Calculated properties

Formula; Symmetry; Case; Theory; Remark; Result; expt.
Ba2RuNbO6; P4/mmm, no. 123; uniaxial [110] strain of +3%, laterally clamped; LAK; -; total magnetic moment per atom 0.11 μB per atom; -
B2 RuZr; -; in the CuZr lattice; PET-OMat-S (machine-learned potential); -; bulk modulus K 184 GPa; -
CdMnTe2; R3m, no. 160; under an applied pressure of 1.5 GPa; SCAN; -; maximum local spin moment 4.393 μ_B; -
Mg2AlGa3O8; R-3m; -; SevenNet-l3i5 (machine-learned potential); -; enthalpy of formation -2.34 eV/atom; -
Ni3Sn2Sb2; Cm, no. 8; under biaxial strain of -2.4% in the (001) plane; DFT (PBEsol); -; "electronic DOS in a window of about ±0.2 eV centered on the Fermi energy 0.397 states/eV per atom; E_strain 12.16 meV atom⁻¹; avg. in-plane stress (+ = tension) -4.523 GPa"; -
PtSi; P4/nmm; -; DFT (PBEsol); -; volume per atom 14.3 Å³ per atom; PtSi (Pnma): volume 14.79 Å³/atom (diffraction)
Rb5Hg3; P3m1, no. 156; in the Rb5Ag3 lattice; DFT (PBEsol); -; electronic DOS in a window of about ±0.2 eV centered on the Fermi energy 0.619 states/eV per atom; -
HfSSe; P3m1, no. 156; uniaxial [0001] strain of -4.5%, laterally clamped; rev-vdW-DF2; without LO-TO splitting; ω_max(Γ) 306 cm⁻¹; -
NbMo; Cmmm, no. 65; -; PW91; -; enthalpy of formation -0.07 eV/atom; -
TaRu; P4/mmm, no. 123; -; DFT-LDA; -; volume per atom 15.1 Å³ per atom; volume 15.79 Å³/atom (diffraction)
In2Ga2Se3Te; P3m1; -; HSE06 hybrid DFT; -; calculated direct gap Eg,dir 0.579 eV; -
Mo3TaS8; P-6m2, no. 187; -; DFT (PBE); -; electronic DOS in a window of about ±0.4 eV centered on the Fermi energy 0.173 states/eV per atom; -
Fe2Mo; P63/mmc, no. 194; under biaxial strain of +3% in the (10-10) plane; PET-OMat-S (machine-learned potential); -; volume per atom 12.6 Å³ per atom; -
LiAlS2; R3m; on the lattice of LiGaS2; DFT (PBE); doubtful; direction-averaged hole mass mh (harmonic mean) 0.928 m0; -
HfTiCu2Ge2; Cmcm; -; DFT (PBE); -; calculated bandgap 0.00 eV; -
Cs2TiCl6 (cesium hexachlorotitanate); Fm-3m, no. 225; under an applied pressure of 2 GPa; DFT (PBE); doubtful; direction-averaged hole mass mh (harmonic mean) 1.812 m0; -
α-quartz SiO2; P3221; +3% biaxial strain in the (0001) plane; r²SCAN+D3(BJ)-ATM; -; volume per atom 13.1 Å³ per atom; unstrained SiO2 (P3221): volume 12.55 Å³/atom (diffraction)
FeB-type zirconium monosilicide; -; -; DFT (PBEsol); -; electronic DOS in a window of about ±0.2 eV centered on the Fermi energy 0.263 states/eV per atom; -
Sr2ZrTiO6; Pmm2, no. 25; -; DFT (PBEsol); -; "a-axis length 4.008 Å; length of lattice vector b 7.945 Å; unit-cell parameter c 4.122 Å; density 5.191 g/cm^3; avg. NN distance rNN 2.073 Å; minimum nearest-neighbour distance for Ti 1.817 Å"; -
wurtzite AlN; P63mc; -4.5% biaxial strain in the (11-20) plane, other dimensions held; DFT (PBE); without LO-TO splitting; ω_max(Γ) 783 cm⁻¹; AlN (F-43m): highest zone-centre phonon 646 cm⁻¹ (film, infrared spectroscopic ellipsometry)
LaNiGa2; Cmmm, no. 65; under an applied pressure of 12 GPa; DFT (PBEsol); -; electronic DOS in a window of about ±0.2 eV centered on the Fermi energy 0.679 states/eV per atom; -
CsGeCl3; R3m; -; DFT (PBEsol); -; "density 3.578 g/cm^3; avg. NN distance rNN 2.699 Å; a-axis length 7.412 Å; unit-cell parameter c 9.126 Å; average distance from the Cl site to its 2 nearest neighbors 2.627 Å"; CsGeCl3 (hexagonal): density 3.15 g/cm³ (298 K)
CdZnSnO4; Pmc21, no. 26; under an applied pressure of 16 GPa; PW91; doubtful; direction-averaged hole mass mh (harmonic mean) 2.071 m0; -
face-centered cubic palladium; -; +0.5% [111] uniaxial strain; DFT (PBEsol); -; "a-axis length 3.879 Å; density 12.11 g/cm^3; avg. NN distance rNN 2.737 Å; shortest Pd–X distance (X in the first shell) 2.737 Å; maximum first-shell bond length around palladium 2.749 Å; mean lateral strain ε_lat -0.164 %"; "unstrained Pd (cubic, Fm-3m): density 12 g/cm³ (293 K); unstrained Pd (fcc, Fm-3m): a = 3.89 Å (298 K)"
CdZnGeO4; Pmma; -; MACE-MPA-0+D3(BJ) (machine-learned potential); -; volume per atom 12.0 Å³ per atom; -
alpha-quartz-type carbon dioxide; -; -; DFT (PBE); -; effective mass of electrons 1.16 m0; -
SrGa2TiO6; R32, no. 155; -; SevenNet-l3i5 (machine-learned potential); -; volume per atom 11.3 Å³ per atom; -
Hf2Ge2SeS; P4mm; -; PET-OMAD-S (machine-learned potential); -; second-order elastic constant C44 69.04 GPa; -
NaYSn2O6; P4/mmm; -; SevenNet-l3i5 (machine-learned potential); -; enthalpy of formation -1.98 eV/atom; -
wurtzite zinc sulphide; P63mc, no. 186; +0.8% [11-20] uniaxial strain; DFT (PBEsol); -; "a-axis length 3.782 Å; unit-cell parameter c 6.202 Å; density 4.189 g/cm^3; avg. NN distance rNN 2.321 Å; shortest S–X distance (X in the first shell) 2.321 Å; maximum first-shell bond length around sulfur 2.325 Å"; "unstrained ZnS (2H, P63mc): a = 3.819, c = 6.246 Å; unstrained ZnS (wurtzite 2H, P63mc): density 4.09 g/cm³ (X-ray density)"
MgAl2CGe; P3m1, no. 156; under an applied pressure of 4.5 GPa; DFT (PBE); -; electronic DOS in a window of about ±0.2 eV centered on the Fermi energy 0.188 states/eV per atom; -
BaCd2P2; P-3m1, no. 164; -2.4% biaxial strain parallel to (0001), zero out-of-plane strain; DFT (PBE); -; "E_strain 13.10 meV atom⁻¹; avg. in-plane stress (+ = tension) -3.500 GPa"; -